DFT results

When K2MnCl4 (P21/m) is calculated with r2SCAN+U+rVV10 (remark: the magnetic order is undecided), the maximum local magnetic moment is 4.29 μ_B, the spontaneous magnetization is 0.00 T and the energy change from FM to the most stable non-FM ordering is 0.0 meV per magnetic atom.
We ran DFT-r2SCAN on orthorhombic ytterbium orthoaluminate and found that its maximum local magnetic moment is 0.93 μ_B, its spontaneous magnetization is 0.23 T and its energy change from FM to the most stable non-FM ordering is 1 meV per magnetic atom. As measured, it has a saturation moment per atom of 0.76 μB (2 K, angle-dependent magnetisation at 5 T).
We ran r2SCAN+U on Rb2FeCl4 (I4/mmm) and found that its maximum local magnetic moment is 3.60 μ_B, its spontaneous magnetization is 0.00 T and its energy change from FM to the most stable non-FM ordering is -40 meV per magnetic atom.
We ran r2SCAN+U+rVV10 on CaMnBr4 (Fdd2) and found that its maximum local magnetic moment is 4.55 μ_B, its spontaneous magnetization is 0.00 T and its energy change from FM to the most stable non-FM ordering is -12 meV per magnetic atom.
We ran DFT-r2SCAN on HfMn3Rh4 (R-3m) and found that its maximum local magnetic moment is 3.91 μ_B, its spontaneous magnetization is 1.33 T, its abs(P(E_F)) is 36 % and its energy change from FM to the most stable non-FM ordering is 26.7 meV per magnetic atom.
When Fe2(SO4)2(OH)·H2O (P1) is calculated with r2SCAN+U (remark: the magnetic order is undecided), the maximum local magnetic moment is 3.92 μ_B, the spontaneous magnetization is 0.07 T and the energy change from FM to the most stable non-FM ordering is -31 meV per magnetic atom.
We ran DFT-PBE on Fe2Rh5Sc (I4/mmm) and found that its maximum local magnetic moment is 2.82 μ_B, its spontaneous magnetization is 0.00 T, its abs(P(E_F)) is 0.0 % and its energy change from FM to the most stable non-FM ordering is -109 meV per magnetic atom.
We ran DFT-r2SCAN on F6NiTi (R-3) and found that its maximum local magnetic moment is 1.73 μ_B, its spontaneous magnetization is 0.00 T and its energy change from FM to the most stable non-FM ordering is -4 meV per magnetic atom.
We ran DFT-r2SCAN on norbergite-type BFe3O6 and found that its maximum local magnetic moment is 3.75 μ_B, its spontaneous magnetization is 0.00 T and its energy change from FM to the most stable non-FM ordering is -299 meV per magnetic atom.
We ran r2SCAN+rVV10 on Co3Ni2Zn (C2/m) and found that its maximum local magnetic moment is 1.94 μ_B, its spontaneous magnetization is 1.12 T, its abs(P(E_F)) is 61 % and its energy change from FM to the most stable non-FM ordering is 61 meV per magnetic atom.
We ran r2SCAN+U on Fe4H3O8 (Pm) (remark: the magnetic order is undecided) and found that its maximum local magnetic moment is 3.92 μ_B, its spontaneous magnetization is 0.00 T and its energy change from FM to the most stable non-FM ordering is -113 meV per magnetic atom.
When CuIrO4 (Cmmm) is calculated with DFT-r2SCAN, the maximum local magnetic moment is 0.66 μ_B, the spontaneous magnetization is 0.00 T, the abs(P(E_F)) is 0.0 % and the energy change from FM to the most stable non-FM ordering is -14.7 meV per magnetic atom.
When CuF6In (P-31c) is calculated with DFT-r2SCAN (remark: the magnetic order is undecided), the maximum local magnetic moment is 1.24 μ_B, the spontaneous magnetization is 0.00 T and the energy change from FM to the most stable non-FM ordering is -3 meV per magnetic atom.
We ran r2SCAN+U+rVV10 on Cl12K3Mo2 (P2) and found that its maximum local magnetic moment is 1.40 μ_B, its spontaneous magnetization is 0.00 T and its energy change from FM to the most stable non-FM ordering is -2 meV per magnetic atom.
We ran DFT-r2SCAN on spinel cadmium chromium selenide and found that its maximum local magnetic moment is 2.96 μ_B, its spontaneous magnetization is 0.44 T and its energy change from FM to the most stable non-FM ordering is 17 meV per magnetic atom. Experiment gives it a saturation magnetisation of 0.448 T (spinel, 4.2 K).
When CoO2Rb (P21/c) is calculated with r2SCAN+U+rVV10, the maximum local magnetic moment is 2.70 μ_B, the spontaneous magnetization is 0.00 T and the energy change from FM to the most stable non-FM ordering is -176 meV per magnetic atom.
When FeO6Rh2 (P42/mnm) is calculated with DFT-r2SCAN, the maximum local magnetic moment is 1.43 μ_B, the spontaneous magnetization is 0.03 T, the abs(P(E_F)) is 4 % and the energy change from FM to the most stable non-FM ordering is 4.2 meV per magnetic atom.
When Cl6CrCuRb2 (Fm-3m) is calculated with r2SCAN+U, the maximum local magnetic moment is 2.95 μ_B, the spontaneous magnetization is 0.00 T and the energy change from FM to the most stable non-FM ordering is -8.3 meV per magnetic atom.
When GdInPd (P-62m) is calculated with DFT-PBE, the maximum local magnetic moment is 6.98 μ_B, the spontaneous magnetization is 0.00 T, the abs(P(E_F)) is 0.0 % and the energy change from FM to the most stable non-FM ordering is -5 meV per magnetic atom.
We ran DFT-r2SCAN on CrO6Sr2Tc (P4/mmm) and found that its maximum local magnetic moment is 2.08 μ_B, its spontaneous magnetization is 0.00 T and its abs(P(E_F)) is 0.0 %.
We ran r2SCAN+U on Ac2AlNiO6 (I4/mmm) and found that its maximum local magnetic moment is 1.09 μ_B, its spontaneous magnetization is 0.10 T and its energy change from FM to the most stable non-FM ordering is 15 meV per magnetic atom.
We ran r2SCAN+U on rhombohedral FeF3 (R-3c) and found that its maximum local magnetic moment is 4.08 μ_B, its spontaneous magnetization is 0.00 T and its energy change from FM to the most stable non-FM ordering is -134.6 meV per magnetic atom. When it is measured, the ordered moment is 4.45 μB (rhombohedral, for Fe, neutron diffraction) and the saturation magnetisation is 0.004 T (300 K, weak net moment of antiferromagnet).
We ran DFT-r2SCAN on Cs4Fe3NiO8 (P-4) and found that its maximum local magnetic moment is 3.47 μ_B and its spontaneous magnetization is 0.08 T.
When Ba2TiReO6 (P63/mmc) is calculated with DFT-r2SCAN, the maximum local magnetic moment is 1.01 μ_B, the spontaneous magnetization is 0.00 T and the energy change from FM to the most stable non-FM ordering is -61 meV per magnetic atom.